## B3 BeTe, -0.5% axial strain in the [111] direction
PBEsol on HSE06 bands+SOC results
electron mobility (directional average, 300 K): 459.7 cm2/V·s
electron mobility μ_e in the loading direction at room temperature: 443.3 cm2/V·s
average electron mobility perpendicular to the stress at room temperature: 467.9 cm2/V·s
one-third of the trace of the hole mobility tensor at room temperature: 694.8 cm2/V·s
μ_h along the stress axis at room temperature: 995.1 cm2/V·s
average hole mobility perpendicular to the stress at room temperature: 544.6 cm2/V·s
experiment: unstrained BeTe (zincblende, F-43m): hole mobility = 20 cm²/(V s) (298 K)

## MgCdSSe (#160)
PBEsol on HSE06 bands+SOC results
electron mobility (directional average, 300 K): 288.9 cm2/V·s
basal-plane electron mobility at room temperature: 289.3 cm2/V·s
electron mobility (∥ c, 300 K): 288.1 cm2/V·s
one-third of the trace of the hole mobility tensor at room temperature: 19.83 cm2/V·s
mobility of holes parallel to the basal plane at room temperature: 22.24 cm2/V·s
c-axis μ_p at room temperature: 15.03 cm2/V·s

## GaInN2 (#115), -2.4% axial strain in the [001] direction
PBEsol on HSE06 bands+SOC results
electron mobility (directional average, 300 K): 2811 cm2/V·s
electron mobility μ_e in the loading direction at room temperature: 2659 cm2/V·s
average electron mobility perpendicular to the stress at room temperature: 2887 cm2/V·s
one-third of the trace of the hole mobility tensor at room temperature: 108.7 cm2/V·s
μ_h along the stress axis at room temperature: 95.76 cm2/V·s
average hole mobility perpendicular to the stress at room temperature: 115.2 cm2/V·s

## rutile SnO2 (#136), (001) in-plane biaxial strain of -0.8%
PBEsol on HSE06 bands+SOC results
electron mobility (directional average, 300 K): 335.6 cm2/V·s
mean μ_e in the strained plane at room temperature: 286.4 cm2/V·s
electron mobility μ_e normal to the strain plane at room temperature: 433.8 cm2/V·s
experiment: unstrained SnO2 (rutile, P42/mnm): electron mobility = 250 cm²/(V s)

## GeSiC2 (P-4m2), -1% biaxial strain in the (100) plane
PBEsol on HSE06 bands+SOC results
remark: doubtful
electron mobility (directional average, 300 K): 1429 cm2/V·s
mean μ_e in the strained plane at room temperature: 1607 cm2/V·s
electron mobility μ_e normal to the strain plane at room temperature: 1073 cm2/V·s
one-third of the trace of the hole mobility tensor at room temperature: 530.5 cm2/V·s
in-plane averaged hole mobility μ_h (strained plane, T = 300 K): 763.3 cm2/V·s
μ_p normal to the strained plane at room temperature: 64.84 cm2/V·s

## GaAs, (111) in-plane biaxial strain of -4.5%
PBEsol on HSE06 bands+SOC results
electron mobility (directional average, 300 K): 206.2 cm2/V·s
mean μ_e in the strained plane at room temperature: 146.2 cm2/V·s
electron mobility μ_e normal to the strain plane at room temperature: 326.3 cm2/V·s
one-third of the trace of the hole mobility tensor at room temperature: 1123 cm2/V·s
in-plane averaged hole mobility μ_h (strained plane, T = 300 K): 1520 cm2/V·s
μ_p normal to the strained plane at room temperature: 330.8 cm2/V·s
experiment: unstrained GaAs (F-43m): electron mobility = 8500 cm²/(V s) (300 K, handbook's upper value for pure samples), hole mobility = 400 cm²/(V s) (bulk)

## zincblende ZnS (#216), under 10 GPa pressure
PBEsol on HSE06 bands+SOC results
electron mobility (directional average, 300 K): 420.2 cm2/V·s
one-third of the trace of the hole mobility tensor at room temperature: 67.07 cm2/V·s
experiment: ZnS (cubic, -43m, F-43m): electron mobility = 165 cm²/(V s) (300 K, undoped); ZnS (cubic, F-43m) at ambient pressure: hole mobility = 0.001 m²/(V s) (298 K)

## TiSiC2 (P-4m2), +2% biaxial strain in the (110) plane
PBEsol on HSE06 bands+SOC results
remark: doubtful
electron mobility (directional average, 300 K): 743.0 cm2/V·s
mean μ_e in the strained plane at room temperature: 865.1 cm2/V·s
electron mobility μ_e normal to the strain plane at room temperature: 498.6 cm2/V·s
one-third of the trace of the hole mobility tensor at room temperature: 266.3 cm2/V·s
in-plane averaged hole mobility μ_h (strained plane, T = 300 K): 346.4 cm2/V·s
μ_p normal to the strained plane at room temperature: 106.1 cm2/V·s

## YKS2 (#166), under 6 GPa pressure
PBEsol on HSE06 bands+SOC results
electron mobility (directional average, 300 K): 59.45 cm2/V·s
basal-plane electron mobility at room temperature: 64.40 cm2/V·s
electron mobility (∥ c, 300 K): 49.55 cm2/V·s
one-third of the trace of the hole mobility tensor at room temperature: 37.00 cm2/V·s
mobility of holes parallel to the basal plane at room temperature: 46.64 cm2/V·s
c-axis μ_p at room temperature: 17.73 cm2/V·s

## GaN, -3% axial strain in the [0001] direction
PBEsol on HSE06 bands+SOC results
electron mobility (directional average, 300 K): 1317 cm2/V·s
electron mobility μ_e in the loading direction at room temperature: 990.9 cm2/V·s
average electron mobility perpendicular to the stress at room temperature: 1481 cm2/V·s
one-third of the trace of the hole mobility tensor at room temperature: 148.2 cm2/V·s
μ_h along the stress axis at room temperature: 291.0 cm2/V·s
average hole mobility perpendicular to the stress at room temperature: 76.80 cm2/V·s
experiment: unstrained GaN (wurtzite, P63mc): electron mobility = 1250 cm²/(V s), hole mobility = 30 cm²/(V s)

## rutile GeO2 (#136), (001) in-plane biaxial strain of +1.5%
PBEsol on HSE06 bands+SOC results
electron mobility (directional average, 300 K): 351.0 cm2/V·s
mean μ_e in the strained plane at room temperature: 311.6 cm2/V·s
electron mobility μ_e normal to the strain plane at room temperature: 429.8 cm2/V·s

## antifluorite Na2Se (#225)
PBEsol on HSE06 bands+SOC results
electron mobility (directional average, 300 K): 103.5 cm2/V·s

## antifluorite Li2Te (Fm-3m), +1.2% uniaxial strain along [111]
PBEsol on HSE06 bands+SOC results
electron mobility (directional average, 300 K): 119.8 cm2/V·s
electron mobility μ_e in the loading direction at room temperature: 119.1 cm2/V·s
average electron mobility perpendicular to the stress at room temperature: 120.2 cm2/V·s
one-third of the trace of the hole mobility tensor at room temperature: 50.15 cm2/V·s
μ_h along the stress axis at room temperature: 30.54 cm2/V·s
average hole mobility perpendicular to the stress at room temperature: 59.95 cm2/V·s

## InScN2 (#160), +1.5% axial strain in the [11-20] direction
PBEsol on HSE06 bands+SOC results
electron mobility (directional average, 300 K): 815.5 cm2/V·s
electron mobility μ_e in the loading direction at room temperature: 945.8 cm2/V·s
average electron mobility perpendicular to the stress at room temperature: 750.3 cm2/V·s
one-third of the trace of the hole mobility tensor at room temperature: 40.20 cm2/V·s
μ_h along the stress axis at room temperature: 33.39 cm2/V·s
average hole mobility perpendicular to the stress at room temperature: 43.61 cm2/V·s

## GaP, (001) in-plane biaxial strain of -0.5%
PBEsol on HSE06 bands+SOC results
electron mobility (directional average, 300 K): 335.6 cm2/V·s
mean μ_e in the strained plane at room temperature: 273.8 cm2/V·s
electron mobility μ_e normal to the strain plane at room temperature: 459.2 cm2/V·s
one-third of the trace of the hole mobility tensor at room temperature: 272.8 cm2/V·s
in-plane averaged hole mobility μ_h (strained plane, T = 300 K): 282.8 cm2/V·s
μ_p normal to the strained plane at room temperature: 252.7 cm2/V·s
experiment: GaP (zincblende, F-43m): electron mobility = 160 cm²/(V s) (300 K, donor density about 1e17 cm-3); unstrained GaP (F-43m): hole mobility = 150 cm²/(V s) (300 K, handbook's upper value for pure samples)

## MgZnTe2 (P-4m2)
PBEsol on HSE06 bands+SOC results
electron mobility (directional average, 300 K): 671.3 cm2/V·s
basal-plane electron mobility at room temperature: 681.4 cm2/V·s
electron mobility (∥ c, 300 K): 651.1 cm2/V·s
mean μ_e in the strained plane at room temperature: 681.4 cm2/V·s
electron mobility μ_e normal to the strain plane at room temperature: 651.1 cm2/V·s
one-third of the trace of the hole mobility tensor at room temperature: 64.99 cm2/V·s